DFT results

When K₂TlSbS₃ (P2₁3) is calculated with GGA-PBEsol, the V/N is 29.2 Å3/atom.
We ran r2SCAN+rVV10 on RbBa₄Sb₃O (I4/mcm) and found that its V/N is 36.7 Å3/atom.
When KGaAsH (P3m1) is calculated with r²SCAN, the V/N is 21.2 Å3/atom.
We ran r²SCAN on Ba₂PdH₄ (I4/mmm) and found that its V/N is 17.8 Å3/atom.
When RhTe3 (C2/m) is calculated with r2SCAN+D4, the V/N is 27.1 Å3/atom.
We ran r²SCAN on K₂Si₂O₅ (R32) and found that its V/N is 16.5 Å3/atom. Measurements on K2Si2O5 (Cc) find a volume of 15.15 Å³/atom (150 K, diffraction).
We ran rev-vdW-DF2 on CsKSn₂P₂ (P6₃/mmc) and found that its V/N is 31.1 Å3/atom.
We ran HSE on Y₃InSb₄O₁₆ (P2) and found that its V/N is 13.0 Å3/atom.
We ran r²SCAN on La₂AgSBr₅ (Cm) and found that its V/N is 30.6 Å3/atom.
We ran HSE06+D3 on YAsBr₆ (R3) and found that its V/N is 30.8 Å3/atom.
We ran r²SCAN on PdCuBe₂ (Fm3̄m) and found that its V/N is 10.4 Å3/atom.
We ran r2SCAN+rVV10 on BaAg₂Se₂ (P3̄m1) and found that its V/N is 26.2 Å3/atom.
When CaMg₄Sb₂Te₂ (P3̄m1) is calculated with optB86b-vdW, the V/N is 27.5 Å3/atom.
When LaAgO₂ (I4₁/amd) is calculated with r²SCAN, the V/N is 16.7 Å3/atom.
When β-Ca₃N₂ is calculated with r²SCAN, the V/N is 18.1 Å3/atom.
We ran r2SCAN+rVV10 on ErSI (Pmmn) and found that its V/N is 33.0 Å3/atom.
We ran r2SCAN+rVV10 on LuAuS2 (R-3m) and found that its V/N is 24.6 Å3/atom.
We ran rev-vdW-DF2 on Li₃SbS₄ (Pmn2₁) and found that its V/N is 21.8 Å3/atom.
When SO₄Br₂ (Fdd2) is calculated with r2SCAN+rVV10, the V/N is 18.4 Å3/atom.
When LiZn2 (Cmmm) is calculated with r²SCAN, the V/N is 14.0 Å3/atom.
We ran r²SCAN on MoTcAl₂Si₂ (P4mm) and found that its V/N is 13.8 Å3/atom.
We ran r²SCAN on CaSc₂NiC₄ (Immm) and found that its V/N is 12.0 Å3/atom.
When Ba₆Sn₂C (Fm3̄m) is calculated with r²SCAN, the V/N is 38.6 Å3/atom.
We ran r²SCAN on CsAu₃ (I4₁/amd) and found that its V/N is 33.2 Å3/atom.
When MgRhCd (I4mm) is calculated with r²SCAN, the V/N is 16.9 Å3/atom.
We ran GGA-PBEsol on LiMgRhAs (F4̄3m) and found that its V/N is 14.2 Å3/atom.
When KNb₃O₇ (Pmmm) is calculated with GGA-PBEsol, the V/N is 12.1 Å3/atom.
We ran r²SCAN on Ag4PbSI4 (P3m1) and found that its V/N is 33.2 Å3/atom.
We ran r²SCAN on SrAgBi₂O₆ (Cmmm) and found that its V/N is 15.7 Å3/atom.
When MnGe₃Te₄ (R3m) is calculated with r2SCAN+rVV10, the V/N is 26.2 Å3/atom.
When Bi2O2(C4O4) (C2/m) is calculated with r2SCAN+rVV10, the V/N is 12.7 Å3/atom.
When CaLaO(BO₃) (R3) is calculated with r²SCAN, the V/N is 13.8 Å3/atom.